First-principles data

Pb₂SSe in P3̄m1 was studied in DFT-LDA, where its calculated smallest direct gap equals 1.018 eV. When PbS0.5Se0.5 (alloy, Fm-3m) is measured, the band gap is 0.33 eV (300 K).
Zn₃Al₂SnO₈ (zinc aluminum tin oxide) in Cm was studied in HSE03, where its calculated smallest direct gap equals 3.386 eV.
NaBiO₃ (sodium bismuth oxide) in C2/m was studied in DFT-LDA, where its calculated smallest direct gap equals 1.175 eV.
PbAl₂ZrO₆ (lead aluminum zirconium oxide) in P4/mmm was studied in DFT (PBE), where its calculated smallest direct gap equals 2.601 eV.
chalcopyrite ZnSiAs₂ in I4̄2d was studied in PBE0@PBE, where its calculated smallest direct gap equals 2.367 eV. In experiments on it, the smallest direct gap is 2.12 eV (300 K, reflectance spectra).
β-GaSe was studied in GW (G₀W₀@PBE), where its calculated smallest direct gap equals 1.744 eV. In experiments on it, the smallest direct gap is 1.97 eV (powder, diffuse reflectance).
Si2N2O in Cmc21 (+1% biaxial strain in the (100) plane) was studied in PBE0@PBE, where its calculated smallest direct gap equals 7.156 eV.
Within r2SCAN meta-GGA, cubic SrF2 in Fm-3m (+1% biaxial strain in the (110) plane, other dimensions held) is found to have a calculated smallest direct gap of 7.584 eV.
Within GLLB-SC, β-GaAlO₃ (-3% equibiaxial strain in (001)) is found to have a calculated smallest direct gap of 6.704 eV. As measured, GaAlO3 (alloy, R-3c) has a band gap of 6.45 eV (film, XPS energy-loss onset).
Within HSE06 hybrid DFT, SrAl₂TiO₆ (strontium aluminum titanium oxide) in R32 is found to have a calculated smallest direct gap of 3.237 eV.
BaAl₂HfO₆ (barium aluminum hafnium oxide) in R32 (under an applied pressure of 3 GPa) was studied in DFT (PBEsol), where its calculated smallest direct gap equals 3.173 eV.
orthorhombic CaTiO3 in Pnma (+1% uniaxial strain along [001]) was studied in r²SCAN0, where its calculated smallest direct gap equals 4.915 eV. Experiment gives unstrained CaTiO3 (orthorhombic perovskite, Pnma) a smallest direct gap of 3.5 eV (Gamma-Gamma, approximate).
Within SCAN, Ca₄CBr₄ in I4/mmm is found to have a calculated smallest direct gap of 0.494 eV.
Within PBE0@PBE, CdZnS2 in P63mc (-2% biaxial strain in the (10-10) plane) is found to have a calculated smallest direct gap of 3.182 eV.
ZrTiO₄ (zirconium titanium oxide) in Cmmm (ε_[001] = +1.5%, uniaxial) was studied in HSE06 hybrid DFT, where its calculated smallest direct gap equals 3.752 eV. In experiments on unstrained ZrTiO4 (alloy, Pbcn), the band gap is 3.65 eV (diffuse reflectance at room temperature).
Within GW (G₀W₀@PBE), AlTaO₄ (aluminum tantalum oxide) in Cmmm (under an applied pressure of 9 GPa) is found to have a calculated smallest direct gap of 3.561 eV.